PET-OMat-S (machine-learned potential) predicts that MnP₂ (space group P6/mmm, #191) (remark: not the ground state; doubtful: it relaxed to a cell whose proportions differ from the given one's by over 8%) has an average volume per atom of 13.8 Å³/atom.
SOGGA11 gives fluorite-type In₂Au (under uniaxial strain of +1.5% in the [110] direction) (remark: without LO-TO splitting) a maximum zone-center phonon frequency (no LO-TO splitting) of 125 cm^-1.
PBEsol gives Al₂IrRh (space group Fm3̄m, #225) an incompressibility of 230 GPa.
r²SCAN gives Al₂GeSe (space group I4̄2d, #122) (biaxial ε_∥ = +1%, (001) plane) a strain along the (001) plane normal of -0.923 %.
PET-MAD-S 1.6 (machine-learned potential) predicts that Bi₂SnIn₂ (space group C2/m, #12) (biaxial ε_∥ = +0.5%, (100) plane) (remark: doubtful: it relaxed to a cell whose proportions differ from the given one's by over 8%) has a ΔE vs. the undeformed cell of -0.005 meV atom⁻¹ and a mean in-plane normal stress in the tension-positive convention of -0.010 GPa.
PBEsol predicts that Ni₂Pt₇ (space group P3̄1m, #162) (biaxial ε_∥ = +1.6%, (112̄0) plane) (remark: without LO-TO splitting) has a maximum zone-center phonon frequency (no LO-TO splitting) of 199 cm^-1.
LDA gives alpha-B (under 10 GPa pressure) an average volume per atom of 6.7 Å³/atom. Measurements on B (R-3m) at ambient pressure find a volume of 7.32 Å³/atom (diffraction).
r²SCAN predicts that BiTi₂Zr₂Sb (space group I4mm, #107) has an electronic DOS in a window of about ±0.2 eV centered on the Fermi energy of 0.630 states/eV per atom.
PBEsol predicts that HfO₂ (space group P4₂/nmc, #137) (under 7.5 GPa pressure) (remark: without LO-TO splitting) has a maximum zone-center phonon frequency (no LO-TO splitting) of 696 cm^-1. In the lab, HfO2 (monoclinic, P21/c) at ambient pressure shows a highest zone-centre phonon of 774 cm⁻¹ (highest Raman-active mode, Raman spectroscopy).
PET-OMat-S (machine-learned potential) predicts that AuRu₂Y₃ (space group P4/mmm, #123) has an elastic stiffness c44 of 31.62 GPa, a Poisson's ratio from the Hill-averaged bulk and shear moduli of 0.332, a polycrystalline longitudinal sound velocity of 4.088 km s⁻¹, an isotropic aggregate V_S of 2.049 km s⁻¹ and a Debye temperature Θ_D from the average sound velocity of 248.5 K.
PET-MAD-S 1.6 (machine-learned potential) gives Pt₃PdZr₄Ge₄ (space group P4̄3m, #215) an incompressibility of 142 GPa.
PBEsol gives rock-salt MgSe (-3% [111] uniaxial strain, lateral dimensions fixed) a wavenumber of the lowest-lying optical phonon at the Brillouin zone centre (negative if imaginary) of 208.2 cm^-1.
HSE06+D3 gives Hg₂SbPO₄I₂ (space group Pm, #6) a mass density of 6.471 g/cm^3, a mean nearest-neighbor separation of 2.016 angstrom, a lattice parameter a of 7.203 angstrom, a length of lattice vector b of 4.134 angstrom, a c-axis lattice parameter of 7.513 angstrom and a conventional-cell β of 89.73 deg.
HSE06 predicts that WCaS₄ (space group I4₁/a, #88) has an average volume per atom of 24.6 Å³/atom.
r²SCAN predicts that AlAu₂Sc (space group Fm3̄m, #225) has a mass density of 11.02 g/cm^3, a mean nearest-neighbor separation of 2.836 angstrom, a lattice parameter a of 6.549 angstrom and an avg. NN distance at the Sc site (8 neighbors) of 2.836 angstrom. Experimentally, it has a = 6.53 Å.
PBEsol gives PtLaP (space group P6̄m2, #187) an average volume per atom of 20.5 Å³/atom.
r²SCAN gives ZnAg2SnTe4 (space group I-42m) (remark: without LO-TO splitting) a maximum zone-center phonon frequency (no LO-TO splitting) of 187 cm^-1.
MACE-MPA-0 (machine-learned potential) gives TiAl₂MgO₆ (space group R3, #146) (under uniaxial strain of -1.2% in the [0001] direction) a wavenumber of the lowest-lying optical phonon at the Brillouin zone centre (negative if imaginary) of 228.7 cm^-1.
DD-RSH-CAM gives IrPbCsH₆ (space group P3m1, #156) (same cell size and shape as RbPbIrH₆) a calculated band gap E_g of 3.70 eV.
PET-MAD-S 1.6 (machine-learned potential) gives SrLaAu2Sb2 (space group P-3m1) a wavenumber of the lowest-lying optical phonon at the Brillouin zone centre (negative if imaginary) of 37.00 cm^-1.
HSE06 gives Sc₂SeI₄ (space group I4/mmm, #139) a calculated band gap E_g of 0.00 eV.
PBEsol predicts that B₅N₃PAs (space group Imm2, #44) (under 4 GPa pressure) (remark: doubtful: the gap is so narrow that the bands may be crossed or inverted) has a calculated band gap E_g of 0.13 eV.
PBEsol gives ZrLaBa₂O₆ (space group C2/m, #12) an electronic DOS in a window of about ±0.2 eV centered on the Fermi energy of 0.972 states/eV per atom, a G_VRH of 42.71 GPa, an E_Hill of 113.5 GPa, a Poisson's ratio from the Hill-averaged bulk and shear moduli of 0.328, a polycrystalline longitudinal sound velocity of 5.239 km s⁻¹ and an isotropic aggregate V_S of 2.650 km s⁻¹.
SevenNet-0 (machine-learned potential) gives Mg6Ti2NbPb3 (space group C2/m) a heat of formation of 0.09 eV per atom.